First-principles data

When a neutral missing P atom in KNa₂PO₃S in Cm, no. 8 (32 atoms/cell) is calculated with HSE, the theoretical max. energy gap near E_F is 3.740 eV, the theoretical energy of the lowest unoccupied state relative to the highest occupied state is 0.697 eV, the net magnetic moment of the simulation cell (spin only) is 1 μ_B and the largest local magnetic moment (spin contribution) is 0.029 μ_B.
When a neutral Se vacancy (site 3 of 3) in Pb3Se2Te in P2/m (24-atom cell) is calculated with MS2, the theoretical max. energy gap near E_F is 0.407 eV and the theoretical energy of the lowest unoccupied state relative to the highest occupied state is 0.000 eV.
When a neutral Cl-on-At antisite in La2Cl5At in Pm (32-atom cell) is calculated with DD-r²SCANH, the theoretical max. energy gap near E_F is 5.176 eV and the theoretical energy of the lowest unoccupied state relative to the highest occupied state is 5.176 eV.
We ran optB88-vdW on Pb₆Se₅Te in P3̄m1, no. 164 and found that its theoretical max. energy gap near E_F is 0.574 eV and its theoretical energy of the lowest unoccupied state relative to the highest occupied state is 0.574 eV.
When a neutral missing Te atom (site 3 of 7) in ordered WS₀.₂₅Te₁.₇₅ in P3m1, no. 156 (36 atoms/cell) is calculated with HSE, the theoretical max. energy gap near E_F is 0.414 eV, the theoretical energy of the lowest unoccupied state relative to the highest occupied state is 0.414 eV, the net magnetic moment of the simulation cell (spin only) is 0.000 μ_B and the largest local magnetic moment (spin contribution) is 0.000 μ_B.
We ran HSE on In substituting for Bi in GeBi₂Te₄ in R3̄m, no. 166 (1-in-8 replacement) and found that its theoretical max. energy gap near E_F is 0.888 eV and its theoretical energy of the lowest unoccupied state relative to the highest occupied state is 0.888 eV. Measurements on undoped GeBi2Te4 (R-3m) find a band gap of 0.2 eV (0 K).
When NiS₆F₂ in C2/m, no. 12 is calculated with HISS (remark: not the ground state), the theoretical max. energy gap near E_F is 2.790 eV, the theoretical energy of the lowest unoccupied state relative to the highest occupied state is 2.790 eV and the largest local magnetic moment (spin contribution) is 1.779 μ_B.
We ran RS-DDH on α-Y₂NCl₃ and found that its theoretical max. energy gap near E_F is 5.665 eV and its theoretical energy of the lowest unoccupied state relative to the highest occupied state is 5.665 eV.
When Ba₂Ca₂As₂O in I4/mmm, no. 139 is calculated with r²SCAN+D3(BJ)-ATM, the theoretical max. energy gap near E_F is 0.798 eV and the theoretical energy of the lowest unoccupied state relative to the highest occupied state is 0.798 eV.
We ran PBE0 on a neutral missing Cd atom (site 2 of 5) in Cd₅ZnS₃Se₃ in P3m1, no. 156 (36 atoms/cell) (remark: doubtful: the moment doesn't fit the electron count, so bands are partly filled on this k-mesh) and found that its theoretical max. energy gap near E_F is 1.115 eV, its theoretical energy of the lowest unoccupied state relative to the highest occupied state is 0.000 eV, its net magnetic moment of the simulation cell (spin only) is 1 μ_B and its largest local magnetic moment (spin contribution) is 0.098 μ_B.
We ran HSE on MgCu2SiS2Se2 in C2 and found that its theoretical max. energy gap near E_F is 2.475 eV and its theoretical energy of the lowest unoccupied state relative to the highest occupied state is 2.475 eV.
When Rb substituting for Cs in CsYbCl₃ in R3̄m, no. 166 (1-in-7 replacement) is calculated with HISS+SOC, the theoretical max. energy gap near E_F is 3.026 eV and the theoretical energy of the lowest unoccupied state relative to the highest occupied state is 3.026 eV.
We ran r²SCAN on In substituting for Si in orthorhombic ZnSiN2 in Pna21 (1 in 8) and found that its theoretical max. energy gap near E_F is 3.110 eV and its theoretical energy of the lowest unoccupied state relative to the highest occupied state is 0.000 eV.
We ran HSE on Si substituting for O in antifluorite lithium oxide (1-in-16 replacement) (remark: doubtful) and found that its theoretical max. energy gap near E_F is 2.084 eV. Measurements on undoped Li2O (Fm-3m) find a band gap of 8.0 eV.
When Mg₂Cd₄S₃Se₃ in P3m1, no. 156 is calculated with AM05, the theoretical max. energy gap near E_F is 1.209 eV and the theoretical energy of the lowest unoccupied state relative to the highest occupied state is 1.209 eV.
When a neutral missing Hg atom in mercury pyroantimonate pyrochlore (44 atoms/cell) is calculated with r²SCAN (remark: doubtful: a missing or small moment may come from starting with too little spin, or none), the theoretical max. energy gap near E_F is 0.754 eV and the theoretical energy of the lowest unoccupied state relative to the highest occupied state is 0.000 eV.